Computed values

## PbSnO<sub>2</sub>, two-dimensional structure, uniaxial strain of +1.5% parallel to the shortest primitive vector
r2SCAN meta-GGA results
calculated smallest direct gap: 3.029 eV

## BeZnS<sub>2</sub> [R3m], +2% isotropic strain within the (0001) plane
HSE06+D3(BJ) results
calculated smallest direct gap: 4.525 eV

## Li<sub>2</sub>GaAlO<sub>4</sub> [Pc], +3% isotropic strain within the (001) plane
HSE06@PBE results
calculated smallest direct gap: 5.670 eV

## SiGe [Pmm2], +2.4% isotropic strain within the (001) plane
GW (G0W0 from PBEsol) results
calculated smallest direct gap: 0.651 eV

## MgCd<sub>2</sub>Te<sub>3</sub> [Cmc2<sub>1</sub>]
HSEsol results
calculated smallest direct gap: 1.915 eV

## LaYAl2O6 [R32], +2.4% biaxial strain in the (0001) plane, other dimensions held
r2SCAN meta-GGA results
calculated smallest direct gap: 5.143 eV

## titanium dioxide (TiO<sub>2</sub>) [P4<sub>2</sub>/nmc], with the lattice vectors of HfO<sub>2</sub>
HSE06 hybrid DFT results
calculated smallest direct gap: 3.596 eV
lab value: unstrained TiO2 (anatase, I41/amd): smallest direct gap 3.98 eV (experiment quoted from earlier work)

## cubic CsCdCl3 [Pm-3m], -3% biaxial strain in the (001) plane
r2SCAN+D3(BJ) results
calculated smallest direct gap: 3.223 eV
lab value: unstrained CsCdCl3 (P63/mmc): optical gap 4.75 eV (optical absorption)